{"compound": "germanium difluoride", "space_group": "No. 19", "system": "-1.5% biaxial strain parallel to (100)", "method": "rVV10", "calculated band gap [eV]": 4.0}
{"compound": "PtNiSi2", "space_group": "No. 31", "system": "uniaxial [100] strain of +2%", "method": "LAK", "calculated band gap [eV]": 0.0}
{"compound": "ordered Cd0.5Zn0.5Se", "space_group": "No. 156", "system": "lattice fixed to that of CdZnS2", "method": "HSE06@PBE", "calculated band gap [eV]": 1.9, "lab value": "unstrained Cd0.5Zn0.5Se (alloy, F-43m): band gap = 2.1 eV (experimental value quoted from Adachi's 2009 compilation)"}
{"compound": "ordered Sc0.5Ga0.5N", "space_group": "No. 156", "method": "GW (G0W0 from PBE)", "calculated band gap [eV]": 2.9}
{"compound": "CZTS", "space_group": "No. 99", "method": "DFT (LDA)", "calculated band gap [eV]": 0.0}
{"compound": "W2Mo2S5Se3", "space_group": "No. 6", "system": "uniaxial [100] strain of +2.4%", "method": "PBE+D3(BJ)", "calculated band gap [eV]": 0.8}
{"compound": "Zn3As2O8", "space_group": "No. 15", "method": "HSE06@PBE", "calculated band gap [eV]": 4.2}
{"compound": "Cu3TaAs2I2", "space_group": "No. 35", "method": "r2SCAN0", "calculated band gap [eV]": 1.9}
{"compound": "InPS4", "space_group": "No. 82", "method": "HSE06@PBE", "calculated band gap [eV]": 3.3, "lab value": "band gap = 3.44 eV"}
{"compound": "Tl2InI3", "space_group": "No. 65", "system": "under an applied pressure of 1.5 GPa", "method": "HSE06@PBE", "calculated band gap [eV]": 1.0}
{"compound": "Mg3As2", "space_group": "Pn-3m", "method": "PBE0", "calculated band gap [eV]": 2.2, "lab value": "Mg3As2 (cubic, Ia-3): band gap = 2.6 eV"}
{"compound": "ordered Ga0.5Al0.5As", "space_group": "No. 115", "system": "-3% biaxial strain parallel to (001)", "method": "HSE06@PBE", "calculated band gap [eV]": 1.8}